First-principles data

According to GFN1-xTB (tight binding), orthorhombic Ge5Si [Imm2] (uniaxial ε_[100] = -3%, ε⊥ = 0) (remark: without LO-TO splitting) has a highest optical phonon frequency at Γ of 339 1/cm. At the r2SCAN+rVV10 level, PdSeS [P21/c] (+0.5% uniaxial strain along [001]) shows a theoretical minimum direct energy gap of 0.958 eV. As measured, unstrained PdSeS (alloy, Pbca) has a band gap of 0.65 eV. At the PBE level, cubic MoSe2 [Pa-3] shows a density of states within about 0.4 eV of the Fermi energy of 0.474 states/eV per atom, a spin polarization near the Fermi level of -23.65 % and a maximum site-projected spin moment of 1.517 μB. At the LDA level, TiCoSi [P-62m] (+1.5% uniaxial strain along [0001], other dimensions held) shows a theoretical band-gap energy of 0.0 eV. According to PBE, cubic CsRbSnI6 [F-43m] (remark: doubtful: the gap is so narrow that the bands may be crossed or inverted) has a theoretical minimum direct energy gap of 0.145 eV. According to PBE, trigonal In3Ga5N4As4 [P3m1] (-1.5% axial strain in the [1-100] direction) has a cell volume per atom of 19 Å3/atom. According to LDA, rhombohedral LiICl2 [R-3m] has a harmonic average of the effective mass of holes over crystal directions of 1.174 m₀. At the r2SCAN level, trigonal ZrTa5C6 [P-3m1] shows a cell volume per atom of 11 Å3/atom. According to PBE, tetragonal BeAu2 [I4/mmm] has a cell volume per atom of 15 Å3/atom. At the PBEsol level, tetragonal Pb2TiNbO6 [P4/mmm] shows a density of states within about 0.2 eV of the Fermi energy of 0.240 states/eV per atom and a maximum site-projected spin moment of 0.001 μB. According to PBEsol, ThGeTe [I4/mmm] has an E_f of -1.0 eV/atom. At the vdW-DF-C09 level, L11 CoPt [R-3m] shows a cell volume per atom of 13 Å3/atom. When CoPt (P4/mmm) is measured, the volume is 13.34 Å³/atom (diffraction).